First-principles data

rev-vdW-DF2 run on Nd2Cu2Hg (space group Cmmm) (remark: 4f moments left out) finished: net magnetic moment = 0.0 μB per atom
HSE run on ordered Mg0.5Cd0.5Se (space group P-4m2), temperature: 300 finished: lattice thermal conductivity along c at 300 K by the Boltzmann equation in HSE06 = 7.23 W/(m K)
HSE06+D3 run on indium(II) telluride (space group I4/mcm) finished: volume = 30 Å³ per atom [experiment: InTe (Fm-3m): volume = 29.22 Å³/atom (diffraction)]
DD-r²SCANH with spin-orbit coupling run on ordered In1.5Ga0.5O3 (space group Ia-3) finished: computed band gap = 3.7 eV
r²SCAN run on BaGd2S4 (space group Pnma) finished: volume = 26 Å³ per atom
r²SCAN run on AgBS2 (space group I-42d) finished: net magnetic moment = 0.0 μB per atom
r²SCAN run on AlGeO3 (space group P-31m) finished: static dielectric constant = 8
r²SCAN+rVV10 run on (210)-oriented Cs2NaSbBr6 surface (space group Fm-3m) finished: surface energy = 0.2 J/m²
Boltzmann equation in r²SCAN run on MgHg2CdTe4 (space group I-42m) finished: share of the lattice thermal conductivity that is tunnelling between modes at 300 K by the Boltzmann equation in r2SCAN = 10.11 %, ratio of the best direction's lattice thermal conductivity to the worst's at 300 K by the Boltzmann equation in r2SCAN = 1.43, lattice thermal conductivity in its worst direction at 300 K by the Boltzmann equation in r2SCAN = 0.63 W/(m K), mean width of the phonons, as a share of their frequency, at 300 K by the Boltzmann equation in r2SCAN = 5.27 %, mean lattice thermal conductivity in r2SCAN at 300 K = 0.809 W/(m K)
r²SCAN run on (40-1)-oriented Cu2ScSe3 surface (space group C2/m) finished: work function = 5.5 eV
r²SCAN+U+rVV10 run on BaCoO2 (space group P3_121) finished: net magnetic moment = 0.0 μB per atom
GGA-PBEsol run on Cr3GaC2 (space group P6_3/mmc) finished: net magnetic moment = 0.2 μB per atom
Boltzmann equation in r²SCAN+rVV10 run on zinc blende beryllium polonide finished: ratio of the best direction's lattice thermal conductivity to the worst's at 300 K by the Boltzmann equation in r2SCAN = 1.00, lattice thermal conductivity in its worst direction at 300 K by the Boltzmann equation in r2SCAN = 53.77 W/(m K), mean width of the phonons, as a share of their frequency, in r2SCAN with dispersion forces at 300 K = 0.5 %, mean lattice thermal conductivity at 300 K by the Boltzmann equation in r2SCAN = 53.77 W/(m K)
r²SCAN run on Sr6ZrO8 (space group Fm-3m) finished: volume = 17 Å³ per atom
r²SCAN+U run on RbCrV2O7 (space group P2/c) finished: formation energy = -2.4 eV per atom
r²SCAN run on Sr4Pd5Zn3 (space group Pm) finished: formation energy = -0.6 eV per atom
r²SCAN run on ScNbGe (space group P4/nmm) finished: density = 6.13 g/cm³, energy above competing phases = -28 meV/atom, cohesive energy = 5.49 eV/atom, states at Fermi level = 0.45 per eV per atom
r²SCAN+rVV10 run on Cu3GaTe4 (space group I-42m) finished: shear modulus = 15 GPa, Young's modulus = 41 GPa
HSE run on monoclinic silver orthovanadate finished: computed band gap = 2.0 eV
r²SCAN run on (111)-oriented LaTaN3 surface (space group C2/m) finished: surface energy = 1.1 J/m²
r²SCAN run on (010)-oriented Hf5Sn2 surface (space group Cmcm) finished: surface energy = 1.1 J/m²
GGA-PBEsol run on Mg3NiO4 (space group Pm-3m), temperature: 300, grain: 20 finished: share of the heat-carrying phonons' scattering that is by four-phonon collisions at 300 K by the Boltzmann equation in PBEsol = 9.0 %, free path beyond which half of the heat is carried at 300 K by the Boltzmann equation in PBEsol = 148.2 nm
GGA-PBEsol run on L11 NiCu (space group R-3m) finished: bulk modulus = 203 GPa
r²SCANh run on Ag4Bi2O5 (space group Pnna) finished: formation energy = -0.6 eV per atom
HSE run on MgP2 (space group I4_122) finished: computed band gap = 2.0 eV
r²SCANh run on Al2GeS (space group I-42d) finished: net magnetic moment = 0.0 μB per atom
Boltzmann equation in r²SCAN run on GdRhTe (space group F-43m) finished: mean width of the phonons, as a share of their frequency, in r2SCAN at 300 K = 1.0 %
GGA-PBEsol run on ErZn2 (space group Imma), wavelength: 555, thickness: 200 finished: least plasma energy over polarisations = 3.88 eV, ratio of the second-greatest to the greatest of the three principal plasma energies = 0.84, reflectance at 555 nm = 53 %, plasmonic quality −ε1/ε2 at 555 nm = 0.41, lightness L* = 78, redness a* = 3
r²SCAN0 run on LuMoO4 (space group P-1) (remark: without LO-TO splitting) finished: highest zone-center phonon frequency = 880 cm⁻¹
r²SCAN run on Ti2SnO6 (space group P-31m) finished: lattice thermal conductivity along a at 300 K by the Boltzmann equation in r2SCAN = 8.40 W/(m K), lattice thermal conductivity along b at 300 K by the Boltzmann equation in r2SCAN = 8.40 W/(m K), lattice thermal conductivity along c at 300 K by the Boltzmann equation in r2SCAN = 7.92 W/(m K), free path beyond which half of the heat is carried at 300 K by the Boltzmann equation in r2SCAN = 81.1 nm, mean lattice thermal conductivity with one isotope of each element at 300 K by the Boltzmann equation in r2SCAN = 8.30 W/(m K), share of the heat-carrying phonons' scattering that is by four-phonon collisions at 300 K by the Boltzmann equation in r2SCAN = 12.1 %
r²SCAN run on CdGaBO4 (space group I-4) finished: net magnetic moment = 0.0 μB per atom
r²SCAN+rVV10 run on Sc2(CN2)3 (space group R-3c) finished: volume = 13 Å³ per atom